Crystal	Space group	Theory	Remark	Result	lab value
V3O7	P-1	r²SCAN+U	the magnetic order is undecided	highest magnetic moment on any atom 0.72 Bohr magnetons; μ_0M 0.10 T; E(lowest non-FM order) − E(FM) 0.0 meV per magnetic atom	-
rubidium tetrachloroferrate(III)	Amm2	r²SCAN+U+rVV10	-	highest magnetic moment on any atom 3.94 Bohr magnetons; μ_0M 0.00 T; E(lowest non-FM order) − E(FM) -210.3 meV per magnetic atom	-
TiV3O6	R3	r²SCAN+U	-	highest magnetic moment on any atom 1.77 Bohr magnetons; μ_0M 0.00 T	-
Gd2TiPt5Se	I4/mmm	DFT-r2SCAN	-	highest magnetic moment on any atom 7.02 Bohr magnetons; μ_0M 0.00 T; magnitude of the spin polarisation of the Fermi-level density of states 0.0 %; E(lowest non-FM order) − E(FM) -4 meV per magnetic atom	-
EuMg2Sb2	P-3m1	DFT-PBE	-	highest magnetic moment on any atom 6.87 Bohr magnetons; μ_0M 0.55 T; magnitude of the spin polarisation of the Fermi-level density of states 99 %; E(lowest non-FM order) − E(FM) 1 meV per magnetic atom	saturation moment per atom 1.4 μB (trigonal CaAl2Si2-type, single crystal, in a saturating field, 1.8 K, isothermal magnetization up to 5.5 T)
Eu3Pb	Pm-3m	DFT-r2SCAN	-	highest magnetic moment on any atom 7.10 Bohr magnetons; μ_0M 1.93 T; magnitude of the spin polarisation of the Fermi-level density of states 48 %; E(lowest non-FM order) − E(FM) 19 meV per magnetic atom	-
Mn2Cu2SbP	P4mm	DFT-r2SCAN	-	highest magnetic moment on any atom 3.79 Bohr magnetons; μ_0M 0.00 T; magnitude of the spin polarisation of the Fermi-level density of states 0.0 %; E(lowest non-FM order) − E(FM) -284.5 meV per magnetic atom	-
AuMoO2F4	P-1	DFT-r2SCAN	-	highest magnetic moment on any atom 0.46 Bohr magnetons; μ_0M 0.00 T; E(lowest non-FM order) − E(FM) -50 meV per magnetic atom	-
Sr4MnO5	Pmmm	DFT-r2SCAN	the magnetic order is undecided	highest magnetic moment on any atom 2.73 Bohr magnetons; μ_0M 0.00 T; magnitude of the spin polarisation of the Fermi-level density of states 0.0 %	-
LiPdF3	R-3	r²SCAN+rVV10	-	highest magnetic moment on any atom 1.41 Bohr magnetons; μ_0M 0.00 T; E(lowest non-FM order) − E(FM) -2 meV per magnetic atom	-
cobalt(IV) fluoride	Cmce	DFT-r2SCAN	-	highest magnetic moment on any atom 2.11 Bohr magnetons; μ_0M 0.00 T; E(lowest non-FM order) − E(FM) -25 meV per magnetic atom	-
NbCoRhAl	F-43m	DFT-r2SCAN	-	highest magnetic moment on any atom 1.66 Bohr magnetons; μ_0M 0.41 T; magnitude of the spin polarisation of the Fermi-level density of states 99 %; E(lowest non-FM order) − E(FM) 28 meV per magnetic atom	-
CoSiF8	P-43m	r²SCAN+U	the magnetic order is undecided	highest magnetic moment on any atom 3.18 Bohr magnetons; μ_0M 0.37 T; E(lowest non-FM order) − E(FM) 0.0 meV per magnetic atom	-
TlMnCrI6	P-31c	r²SCAN+U+rVV10	-	highest magnetic moment on any atom 4.61 Bohr magnetons; μ_0M 0.29 T; E(lowest non-FM order) − E(FM) 22.1 meV per magnetic atom	-
Co6NiRh	P-6m2	DFT-PBE	-	highest magnetic moment on any atom 1.77 Bohr magnetons; μ_0M 1.46 T; magnitude of the spin polarisation of the Fermi-level density of states 49 %; E(lowest non-FM order) − E(FM) 64 meV per magnetic atom	-
Mg2UN2	P-3m1	DFT-r2SCAN	the magnetic order is undecided	highest magnetic moment on any atom 1.81 Bohr magnetons; μ_0M 0.00 T; magnitude of the spin polarisation of the Fermi-level density of states 0.0 %; E(lowest non-FM order) − E(FM) -3 meV per magnetic atom	-